Computed values

BeGa2Se4 (beryllium gallium selenide) (No. 82)
functional: PBE
cell volume per atom: 23.0 Å³ per atom

KTaS2 (potassium tantalum sulfide) (No. 194)
functional: r2SCAN
cell volume per atom: 19.9 Å³ per atom

Li-Y-Sn compound LiYSn (No. 189)
functional: r2SCAN
cell volume per atom: 23.8 Å³ per atom

NiCrF6 (nickel chromium fluoride) (No. 148)
functional: r2SCAN
cell volume per atom: 11.4 Å³ per atom

Fe(OH)Cl (No. 26)
functional: PBE
cell volume per atom: 13.9 Å³ per atom

CuCrO(PO4) (No. 15)
functional: r2SCAN
cell volume per atom: 10.5 Å³ per atom

Na2TiF6 (sodium hexafluorotitanate) (No. 162)
functional: r2SCAN
cell volume per atom: 12.7 Å³ per atom
experimental value: Na2TiF6 (P-3m1): volume 13.93 Å³/atom (diffraction)

NbMn6P4 (niobium manganese phosphide) (No. 187)
functional: LDA
cell volume per atom: 11.2 Å³ per atom

Yb-Pd-Cu compound YbPdCu4 (No. 216)
functional: r2SCAN
cell volume per atom: 14.2 Å³ per atom

Zr-Co-Al compound Zr6Co22Al (No. 225)
functional: r2SCAN
cell volume per atom: 13.2 Å³ per atom

As4S (No. 63)
functional: r2SCAN
cell volume per atom: 27.6 Å³ per atom

Hg3Cl2 (I4/mmm)
functional: r2SCAN+rVV10
cell volume per atom: 31.7 Å³ per atom

LiBF4 (I41/a)
functional: r2SCAN
cell volume per atom: 10.7 Å³ per atom
experimental value: LiBF4 (P3121): volume 12.67 Å³/atom (200 K, diffraction)

Lu-Co-Al compound Lu2CoAl2 (No. 71)
functional: PBE
cell volume per atom: 19.6 Å³ per atom

Ag4Fe2Cr2O11 (silver iron chromium oxide) (No. 150)
functional: r2SCAN+rVV10
cell volume per atom: 17.6 Å³ per atom

Na2ReCl6 (sodium rhenium chloride) (No. 148)
functional: r2SCAN+rVV10
cell volume per atom: 24.0 Å³ per atom

NiCrAc2O6 (nickel chromium actinium oxide) (No. 139)
functional: r2SCAN+U
cell volume per atom: 12.2 Å³ per atom

Ni-Pt compound NiPt3 (No. 139)
functional: PBEsol
cell volume per atom: 14.0 Å³ per atom

Y9Zr4Rh4Sb13 (yttrium zirconium rhodium antimonide) (No. 44)
functional: PBEsol
cell volume per atom: 25.5 Å³ per atom

MgNi2TeO6 (R3)
functional: r2SCAN+U
cell volume per atom: 10.5 Å³ per atom

CoIrB2 (cobalt iridium boride) (No. 26)
functional: r2SCAN
cell volume per atom: 8.9 Å³ per atom

Bi2Hf5S13 (bismuth hafnium sulfide) (No. 12)
functional: r2SCAN+rVV10
cell volume per atom: 25.3 Å³ per atom

Ti2MoSi6 (titanium molybdenum silicide) (No. 70)
functional: r2SCAN
cell volume per atom: 13.7 Å³ per atom

La-Zr-Zn compound LaZrZn7 (No. 166)
functional: r2SCAN
cell volume per atom: 17.3 Å³ per atom